With PBE0, we obtain for V in Im-3m a magnetization M of 0.72 μB/atom.
Calculations on distorted inverse spinel LiCuVO₄ with PBE+D3 (remark: in its own antiferromagnetic order) yield a magnetization M of 0.00 μB/atom. Experiment gives LiCuVO4 (Imma) a saturation moment per atom of 0.1643 μB (single crystal, in a saturating field, along c, 1.3 K, pulsed-field magnetisation).
Calculations on D03 Mn₃Si with RPBE yield a magnetization M of 0.25 μB/atom.
With HSEsol, we obtain for CsCl-type ZrCo a magnetization M of 0.50 μB/atom.
With r2SCAN+rVV10, we obtain for L10 TiRh (remark: in its own antiferromagnetic order) a magnetization M of 0.00 μB/atom.
Calculations on rhombohedral CuCrO₂ in R-3m with DFT (LDA) (remark: in its own antiferromagnetic order) yield a magnetization M of 0.00 μB/atom.
With vdW-DF3-opt2, we obtain for orthorhombic TiOCl in Pmmn a magnetization M of 0.00 μB/atom.
Calculations on orthorhombic Ca₂Fe₂O₅ in Pnma with r2SCAN+U (remark: in its own antiferromagnetic order) yield a magnetization M of 0.00 μB/atom.
With AM05, we obtain for tetragonal NiTa₂O₆ in P4₂/mnm (remark: in its own antiferromagnetic order) a magnetization M of 0.00 μB/atom.
Calculations on C15 ZrCr₂ in Fd-3m with HSE06+D3 (remark: in its own antiferromagnetic order) yield a magnetization M of 0.00 μB/atom.
Calculations on YBCO-124 (Ba2YCu4O8) with HSEsol yield a magnetization M of 0.07 μB/atom.
Calculations on Sr2CuO2Br2 in I4/mmm with r2SCAN+U+rVV10 (remark: in its own antiferromagnetic order) yield a magnetization M of 0.00 μB/atom.
With OFR2, we obtain for spinel ZnCr₂S₄ in Fd-3m (remark: in its own antiferromagnetic order) a magnetization M of 0.00 μB/atom. In experiments on ZnCr2S4 (Fd-3m), the saturation moment per atom is 0.8571 μB (single crystal, in a saturating field, 1.5 K, pulsed-field magnetisation).
With vdW-DF3-opt2, we obtain for cubic CoO in Fm-3m (remark: in its own antiferromagnetic order) a magnetization M of 0.00 μB/atom.
With optB86b-vdW, we obtain for GdN in Fm-3m a magnetization M of 3.50 μB/atom. In the lab, GdN (Fm-3m) shows a saturation moment per atom of 3.5 μB.
With SCAN, we obtain for perovskite SmCrO₃ (remark: in its own antiferromagnetic order; 4f moments left out) a magnetization M of 0.00 μB/atom.
Calculations on bixbyite Gd₂O₃ with DFT-r2SCAN yield a magnetization M of 0.00 μB/atom.
Calculations on monoclinic MnPS₃ in C2/m with rVV10 (remark: in its own antiferromagnetic order) yield a magnetization M of 0.00 μB/atom.
With PBE+D3, we obtain for rhombohedral Sc₃CrO₆ in R-3 (remark: in its own antiferromagnetic order) a magnetization M of 0.00 μB/atom.
Calculations on L12 Mn3Ir in Pm-3m with PBE+D3 yield a magnetization M of 0.33 μB/atom.
With RPBE, we obtain for K2NiF4-type Sr₂RuO₄ (remark: in its own antiferromagnetic order) a magnetization M of 0.00 μB/atom.
With revTPSS, we obtain for rock-salt MnO in Fm-3m (remark: in its own antiferromagnetic order) a magnetization M of 0.00 μB/atom.
Calculations on triclinic K₂Mn(SO₄)₂·2H₂O in P-1 with r2SCAN+D4 (remark: in its own antiferromagnetic order) yield a magnetization M of 0.00 μB/atom.
With DFT (LDA), we obtain for hexagonal CrH a magnetization M of 0.00 μB/atom.